When NbV4Si3 (space group I4/mcm) (+2.4% biaxial strain in the (001) plane) is calculated with r²SCAN (remark: doubtful), the strain energy per atom is 21.04 meV atom⁻¹.
When a sheet of PbHfNP (+3% biaxial strain in its plane) is calculated with PBE (remark: doubtful), the workfunction is 4.4 eV.
When GaB5As6 (space group Pmm2, #25) (uniaxially strained by -3% along [001]) is calculated with r²SCAN, the calculated band gap is 0.4 eV.
Experiment gives Sr2MgB2O6 (C2/m) a volume of 11.35 Å³/atom (113 K, diffraction). When Sr2MgB2O6 (space group C2/m, #12) is calculated with PBEsol, the volume is 11 Å³/atom.
We ran PET-OMat-S (machine-learned potential) on zinc-blende Sn0.5Ge0.5 and found that its volume is 30 Å³/atom.
When La2GaScO6 (space group R-3, #148) is calculated with LDA, the calculated minimum direct band gap is 4.456 eV.
We ran PBEsol on WGeSi (space group I4mm, #107) (+0.75% (100) biaxial strain) and found that its c-axis lattice parameter is 8.076 angstrom, its mass per unit volume is 11.00 g/cm3, its nearest-neighbor distance averaged over all atoms is 2.640 angstrom, its shortest W nearest-neighbour distance is 2.638 angstrom, its maximum first-shell W–neighbour separation r_max is 2.758 angstrom and its strain along the (100) plane normal is -0.419 %.
We ran PBE on Dy2RhCoZn2 (space group Pnma, #62) and found that its heat of formation is -0.5 eV atom⁻¹.
We ran PBEsol on Cu5FeSe6 (space group P3m1) (+3% biaxial strain in the (0001) plane, other dimensions held) (remark: doubtful) and found that its strain energy per atom is 12.66 meV atom⁻¹.
When ordered Mg0.25Cd0.5Zn0.25Te (space group Cm, #8) (sheared by +3% between the [100] and [010] axes) is calculated with LDA, the calculated minimum direct band gap is 1.054 eV.
We ran r²SCAN+D4 on Ag4Cu3In3 (space group Amm2) and found that its DOS near EF (about ±0.2 eV) is 0.257 states/eV per atom.
When EuCoGe (space group Pnma, #62) is calculated with PBE+U, the heat of formation is -0.3 eV atom⁻¹.